| Formula | Symmetry | Case | Theory | Remark | Formation energy [eV per atom] | measured |
|---|---|---|---|---|---|---|
| CoTiO3 | R-3 | - | PBE | - | -2.08 | formation enthalpy = -1208 kJ/mol (298 K, Kubaschewski's thermochemical tables) |
| cubic PdS₂ | - | - | LAK | doubtful: it includes the strain energy of another functional's geometry | -0.27 | PdS2 (Pbca): formation enthalpy = -81.2 kJ/mol (298 K) |
| ordered Cd₀.₅Mg₀.₅Mo₀.₅W₀.₅O₄ | P2, monoclinic | - | r2SCAN | doubtful: it includes the strain energy of another functional's geometry | -2.29 | - |
| ordered In₀.₇₅Ga₀.₂₅Se | Cm, monoclinic | - | PBEsol+D3(BJ) | doubtful: it includes the strain energy of another functional's geometry | -0.43 | - |
| Ti₃W₃Al₂C₄ | P-3m1, trigonal | - | r2SCAN | doubtful: it includes the strain energy of another functional's geometry | -0.41 | - |
| Ti₂TaAlC₂ | P6₃mc, hexagonal | - | MACE-MPA-0 (machine-learned potential) | - | -0.77 | - |
| HfNbN₂ | C2/m, monoclinic | - | PBE | - | -1.35 | - |
| 1T-HfS2 | P-3m1 | - | LAK | doubtful: it includes the strain energy of another functional's geometry | -1.84 | - |
| ordered Ta₀.₅Nb₀.₅N | Imm2, orthorhombic | - | PET-OMat-S (machine-learned potential) | - | -1.18 | - |
| Mg2TiSn3O10 | Cm | - | PBEsol | doubtful: it includes the strain energy of another functional's geometry | -2.25 | - |
| ordered Mg₀.₅Cd₀.₅SO₄ | Amm2, orthorhombic | - | PBEsol | - | -1.73 | - |
| TiSn₃Se₈ | P2/m, monoclinic | freestanding sheet, layer number N = 1 | PBE+D3(BJ) | - | -0.40 | - |